Computed values

| Crystal | Symmetry | System | Method | Remark | Result | lab value |
|---|---|---|---|---|---|---|
| zirconium niobium gallium carbide Zr3NbGa2C2 | P3m1 | - | r2SCAN | - | lattice constant a 3.280 Å; lattice constant c 13.98 Å | - |
| sodium nitride NaN3 | R-3m | neutral Na vacancy (V_{Na}), 32-atom cell, N-rich | MACE-MPA-0 (machine-learned potential) | - | defect formation energy 1.29 eV | - |
| SrRh6GeAs3 | P-6m2 | neutral Rh vacancy (12-fold site), 33-atom cell | HSE06 | - | density of states within about 0.4 eV of the Fermi level 0.344 states/eV per atom | - |
| Ti-Ta-Ni-Al compound TiTaNi2Al4 | Pmm2 | - | r2SCAN | - | energy of formation -0.34 eV per atom | - |
| wurtzite-stannite Cu2MnSiS4 | - | - | r2SCAN | - | largest spin moment on one atom 4.320 μB | ordered moment 4.1 μB (for Mn, give or take 0.1, at 2 K, by neutron diffraction, on a powder) |
| RuAgF6 | R-3 | neutral Ag interstitial, 32-atom cell | TASK | - | net spin moment of the cell 11 μB; largest spin moment on one atom 2.091 μB | - |
| ordered Cd0.5Zn0.5S | Cm | - | HSE06 | - | calculated smallest direct gap 2.520 eV | - |
| LaPd4Ge2 | P42/mnm | Al substituting for Ge, 1 in 8 | r2SCAN | - | lattice constant a 7.958 Å; lattice constant c 3.922 Å; mean distance from the doped site to its 6 nearest neighbours 2.535 Å; change in volume per atom 0.000 % | - |
| LaIrAl | Pnma | - | PBEsol | - | energy of formation -0.79 eV per atom | - |
| ZrNi2Si | P63/mmc | - | BEEF-vdW | - | density of states within about 0.2 eV of the Fermi level 0.726 states/eV per atom | - |
| barium strontium platinum germanide BaSrPtGe | R3m | (11-20) facet, 4.4 Å film | r2SCAN | doubtful | density of states within about 0.2 eV of the Fermi level 1.046 states/eV per atom | - |
| strontium lanthanum gold germanide SrLaAuGe | F-43m | neutral La vacancy (V_{La}), 32-atom cell | r2SCAN | - | mean outward shift of the defect site's first shell of neighbours 0.221 Å; largest shift of a host atom 0.322 Å | - |
| D024 TiPt3 | - | Ti-site Hf (Hf_{Ti}) (site 2 of 2), 1 in 8 | SevenNet-0 (machine-learned potential) | - | substitution energy -0.85 eV | - |
| orthorhombic WTe2 | - | - | LDA | - | calculated band gap 0.00 eV | WTe2 (1T' monolayer, Pmn21): band gap 0.06 eV (monolayer, film, doped, ARPES) |
| Ti-Sn compound Ti2Sn | Cmcm | Sn-site Sb (Sb_{Sn}), 1 in 12 | r²SCAN+D3(BJ)-ATM | - | substitution energy -0.40 eV | - |
| MgTi2C | R3m | P substituting for C, 1 in 7 | r²SCAN+D3(BJ) | - | substitution energy 0.49 eV | - |